compound	symmetry	theory	atomic volume [Å^3/atom]	measured
Sc4Ir2Cu	R-3m	LDA	17.5	-
ReO3-type tungsten(VI) oxide	-	r2SCAN	13.7	WO3 (P21/c): volume = 13.24 Å³/atom (diffraction)
trigonal CsLaSe2	P-3m1	vdW-DF2	39.3	-
tetragonal ordered AlAs0.5P0.25Sb0.25	I-4	PBEsol	23.6	-